## Te (Pm-3m)
PET-OMAD-S (machine-learned potential) results
volume: 31.1 Å³ per atom
observed: Te (P3121): volume = 34.00 Å³/atom (diffraction)

## monoclinic AlN4Sc2Y (C2/m)
PBEsol results
remark: doubtful: the gap is so narrow that the bands may be inverted
hole mass (harmonic mean over directions): 0.394 m_e

## monoclinic Ge3Si3Sn2 (Pm), neutral germanium-on-silicon antisite defect (Ge_{Si}) (next to 1 Ge and 3 Sn), relative to the pure elements, supercell of 32 atoms
WC results
remark: doubtful: it includes the strain energy of another functional's geometry
defect formation energy: -0.08 eV

## RuSiTi, (001)-cut slab, ca. 7 Å thick, in the ordered crystal's own setting, outermost Si sites occupied by C
PBE results
density of states within about 0.2 eV of the Fermi level: 0.704 states/eV per atom

## antifluorite Li2Se (Fm-3m)
PBE+D3 results
energy of formation: -1.33 eV per atom
observed: formation enthalpy = -442.3 kJ/mol (calorimetry)

## (010) monoclinic InN2Sc surface (C2/m), 6.5 Å thick
PBEsol results
remark: doubtful: it includes the strain energy of another functional's geometry
surface energy: 2.19 J/m²

## trigonal SSeSn (P3m1), atomically thin sheet, 5-layer slab
optB88-vdW results
theoretical smallest direct gap: 0.929 eV

## monoclinic S3SiZn (Cc)
MACE-MPA-0 (machine-learned potential) results
remark: without LO-TO splitting
top optical phonon: 546 cm⁻¹

## In4GaAs2Bi3 (I-4m2), (100) surface, 9.2 Å film
r2SCAN results
surface energy: 0.35 J/m²

## monoclinic AlN6Sc3Y2 (C2/m), neutral interstitial nitrogen (N_{i}), relative to the pure elements, supercell of 36 atoms
PBE results
defect formation energy: 2.10 eV

## rhombohedral AlCu (R-3m), neutral vacancy on the aluminum sublattice (V_{Al}), 32-atom cell, Al-rich growth conditions
PBEsol results
remark: doubtful: it includes the strain energy of another functional's geometry
defect formation energy: 1.45 eV

## orthorhombic Mo3ReTe8 (Pmm2), antimony dopant on a tellurium site (Sb_{Te}) (site 4 of 4), x_Sb = 3.12%
PBE results
density of states within about 0.4 eV of the Fermi level: 0.300 states/eV per atom

## hexagonal Cu3Zn (P-6m2), neutral vacancy on the copper sublattice (V_{Cu}) (next to 9 Cu and 3 Zn), 36 atoms per supercell
PBE results
density of states within about 0.4 eV of the Fermi level: 0.308 states/eV per atom

## Mg2Sc (P63/mmc)
AM05 results
density of states within about 0.2 eV of the Fermi level: 1.105 states/eV per atom

## rhombohedral Co12FeIr (R-3)
SevenNet-l3i5 (machine-learned potential) results
volume: 11.2 Å³ per atom

## (110) orthorhombic AlAsINa surface (Fmmm), 11.7 Å thick
PET-OMAD-S (machine-learned potential) results
surface energy: 0.32 J/m²